DFT results

r2SCAN+rVV10 predicts that Er2ZnGe4 in #38 (remark: 4f moments left out) has a total magnetic moment per atom of 0.00 μB/atom.

HSE06+D3 predicts that HoHBr2 in P63/mmc (remark: 4f levels left out) has a calculated Eg^dir of 4.61 eV.

rev-vdW-DF2 predicts that SbSeBr in #62 has a maximum phonon frequency ω_max at the Gamma point (no NAC) of 208 1/cm and a position of the strongest Raman peak of 199.7 1/cm.

HSE06 gives LaCuTeS in P21/c a calculated band-gap energy of 1.06 eV.

r2SCAN+rVV10, with independent particles predicts that Sc3As2S in #71 has an imaginary refractive index k of the film at 365 nm of 1.82 and a thin-film refractive index (n) at λ = 365 nm of 2.86.

HSE06 gives Cu2BeGeTe4 in I-4 (temperature: 300) a κL,c (300 K, BTE, HSE06) of 9.82 W/mK.

r2SCAN+U predicts that GaNbI8 in C2/m has a shear modulus μ of 3 GPa and a Young's modulus of 7 GPa.

r2SCAN+U gives Cs2CoO3 in Cmce a total magnetic moment per atom of 0.00 μB/atom.

r²SCAN predicts that NiCu7 in R-3m (remark: the magnetic order is undecided) has a total magnetic moment per atom of 0.05 μB/atom.

HSE06 gives SrCdF4 in #88 a calculated Eg^dir of 6.47 eV.

r²SCAN predicts that Mg2Ge3O8 in #212 has an ε(0) of 8.5.

r²SCAN predicts that LiCuGe in #187 has a spin polarization of the current (negative for minority spin) of 0.00 %, a minimum directional plasma frequency of 6.32 eV, a largest principal plasma frequency of 7.74 eV, a resistivity–mean free path product of 10.8 10⁻¹⁶ Ω m², a best-axis ρλ product of 8.9 10⁻¹⁶ Ω m² and a resistivity–mean free path product along the least favorable axis of 12.2 10⁻¹⁶ Ω m².

rev-vdW-DF2 predicts that SrSbSe2F in #129 has a ΔHf of -1.78 eV atom⁻¹.

r²SCAN predicts that the (310) surface of Ti5Ru in C2/m has a work function Φ of 4.29 eV.

r2SCAN's bands fitted to HSE06's (with spin-orbit coupling) predicts that CsAl(SeO4)2 in #147 has a bandgap of the input band structure (HSE06 with SOC) of 5.86 eV.

r²SCAN predicts that a (001)-oriented K2MnCr2S6 surface in #8 has a γ_surf of 0.37 J m⁻².

r²SCAN gives LaHg2 in #191 a cell volume per atom of 26.5 Å³ per atom. In the lab, it shows a volume of 25.83 Å³/atom (diffraction).

HSE06 predicts that YGaTeO6 in P-31c has a calculated band-gap energy of 5.32 eV.

r²SCAN gives Mo3Mn3C in Fd-3m a ΔHf of -0.05 eV atom⁻¹.

r²SCAN gives Ca2Co2GeN in #71 a calculated density of 4.57 g/cm3, a signed distance to the hull of all other phases (positive above) of 40 meV atom⁻¹, a cohesive energy per atom of 4.28 eV atom⁻¹ and a Fermi-level density of states of 0.41 per eV per atom.

r2SCAN+rVV10 predicts that Ac5GeTe4 in #87 has a total magnetic moment per atom of 0.00 μB/atom.

r²SCAN predicts that V2GaN MAX phase has a calculated band-gap energy of 0.00 eV.

derived from AMSET without the carriers' screening of phonons (r2SCAN's bands fitted to HSE06's, with spin-orbit coupling), and from the phonons' Boltzmann equation (r2SCAN+rVV10) gives stannite Cu2ZnSiTe4 in #121 a peak p-type ZT at 300 K with the calculated lattice thermal conductivity of 0.063.

AMSET without the carriers' screening of phonons (r2SCAN's bands fitted to HSE06's, with spin-orbit coupling) predicts that orthorhombic MgSiN2 has a fraction of hole scattering due to polar phonons in the pure crystal at 600 K of 79 %, a ratio of the maximum p-type power factor along the best axis to the worst-axis power factor at the same carrier concentration (AMSET, 600 K) of 3.8, a peak thermoelectric power factor (PF) for holes along the most favorable axis calculated with AMSET at 600 K of 11.5 μW/(cm K²), an electrical conductivity σ computed with AMSET for 10¹⁹ cm⁻³ hole doping at 600 K of 6 S/cm and a μh (p = 10¹⁹ cm⁻³, 600 K, AMSET) of 4 cm² V⁻¹ s⁻¹.